First-principles data

crystal; space group; case; measured; theory; calculated E_g [eV]
Li2Zn2AsP; Cm; -1.2% uniaxial strain along [100]; -; r2SCANh; 1.79
Co2 Hf1 Si2; I4/mmm, no. 139; ε_biax = +3% in the (100) plane, all other strains zero; -; DFT-HSE06; 0.00
delta-Pd2Al3; -; ε_biax = +2% in the (11-20) plane, all other strains zero; -; DFT-r2SCAN; 0.00
Li3 O4 Ta1; C2/m, no. 12; -3% equibiaxial strain in (001); unstrained Li3 O4 Ta1 (alloy, Fm-3m): band gap 4.65 eV; DFT-HSE06; 3.71
O4 Pb1 Zr1; I-4m2, no. 119; -; -; DFT-HSE06; 2.91
Ga1 Rh1 Ru1 Ta1; F-43m, no. 216; in the unit cell of ZrRuRhGa; -; DFT-HSE06; 0.00
Pt1 Ru2; P-62m, no. 189; in the unit cell of Ru2Ni; -; r2SCAN+rVV10; 0.00
Rb2LiSbCl6; Fm-3m; -; -; GW (G₀W₀@r2SCAN); 4.87
MgZr2Rh3; P4/mmm; on the lattice of MgTi2Rh3; -; rSCAN; 0.00
Ag2 Ca1 Se4 Sn1; I-4, no. 82; -; -; DFT-HSE06; 1.47
ordered ZnS0.5Te0.5; R3m, no. 160; strained +1.8% in shear between [0001] and [1-100]; unstrained ZnS0.5Te0.5 (alloy): band gap 2.36 eV; DFT-HSE06; 1.24
Au1 Ba1 La1 S3; Cmcm, no. 63; in the unit cell of BaLaAgS3; -; DD-r2SCANH; 2.96
ScGaCO; R-3m; on the lattice of ScAlCO; -; DFT (LDA); 0.59
LuAu4; I4/mmm; on the lattice of LaAu4; -; vdW-DF-cx; 0.00
Cu1 O2 S1 Si1; Pmc2_1, no. 26; at 2 GPa; -; vdW-DF-C09; 0.00
Ag1 Ba2 Br5; C2/c, no. 15; -; -; M06-SX; 3.92
Ga1 O4 V1; C2/m, no. 12; -; -; DFT-HSE06; 3.71
As1 Bi1 P2 Sc4; P2/m, no. 10; -; -; DFT-HSE06; 0.00
Ge1 Mg1 S4 Zn1; I-4, no. 82; in the unit cell of CdZnGeS4; -; DD-RSH-CAM; 4.12
Cd6 S2 Se1 Te3; P1, no. 1; in the unit cell of Hg6S2Te3Se; -; optB86b-vdW; 0.43
Ti2CuPd5; I4/mmm; -3.6% biaxial strain in the (001) plane; -; HSEsol; 0.00
HfZr3N; Pm-3m; -; -; sX-LDA; 0.00
Ge1 O3 Zn1; Amm2, no. 38; -; -; DFT-HSE06; 3.38
Al1 N3 Sc1 Y1; P3m1, no. 156; -2% uniaxial deformation along [0001]; -; DFT-HSE06; 1.19